DFT results

At the rVV10 level, ScGe2GaSe5 (P3m1) shows an enthalpy of formation of -0.67 eV/atom. At the r2SCAN meta-GGA level, InGaNBi (Pm) shows an enthalpy of formation of 0.00 eV/atom. According to MS2, Al3GaC2O2 (Fmm2) (remark: doubtful: it includes the strain energy of another functional's geometry) has an enthalpy of formation of -1.11 eV/atom. According to vdW-DF-cx, Pt2Fe5Pd (I4/mmm) (remark: doubtful: it includes the strain energy of another functional's geometry) has an enthalpy of formation of -0.06 eV/atom. At the r2SCAN meta-GGA level, InAl5P4Sb2 (P3m1) shows an enthalpy of formation of -0.45 eV/atom. According to DFT-LDA, sodium copper zirconium telluride (Na2Cu2ZrTe4) (C2/m) (remark: doubtful: it includes the strain energy of another functional's geometry) has an enthalpy of formation of -0.61 eV/atom. According to DFT-LDA, cesium calcium sulfide (Cs2CaS2) (Ibam) (remark: doubtful: it includes the strain energy of another functional's geometry) has an enthalpy of formation of -1.55 eV/atom. According to r²SCAN+D3(BJ)-ATM, Al4BAs3Bi2 (R3m) has an enthalpy of formation of 0.01 eV/atom. According to SCAN, Ca2LaAl9 (R-3m) (remark: doubtful: it includes the strain energy of another functional's geometry) has an enthalpy of formation of -0.34 eV/atom. According to rev-vdW-DF2, BaCaPbBi intermetallic (Pmmm) has an enthalpy of formation of -0.64 eV/atom. At the HSE06 hybrid DFT level, barium strontium tin sulfide (Ba3Sr2SnS6) (C2) (remark: doubtful: it includes the strain energy of another functional's geometry) shows an enthalpy of formation of -1.97 eV/atom. At the PET-OMat-S+D3(BJ) (machine-learned potential) level, ScPS2Se2 (C2) shows an enthalpy of formation of -0.80 eV/atom. According to SOGGA, Zr2TiN3 (Immm) has an enthalpy of formation of -1.91 eV/atom. At the MACE-MPA-0 (machine-learned potential) level, L12 AuCu3 (Pm-3m) shows an enthalpy of formation of -0.03 eV/atom. In the lab, it shows a formation enthalpy of -28.45 kJ/mol (quoted from Orr). According to r²SCAN+rVV10, barium nickel nitride (Ba2NiN2) (Fmmm) has an enthalpy of formation of -0.67 eV/atom. At the MS0 level, In8PAs3Sb4 (R3m) (remark: doubtful: it includes the strain energy of another functional's geometry) shows an enthalpy of formation of -0.16 eV/atom.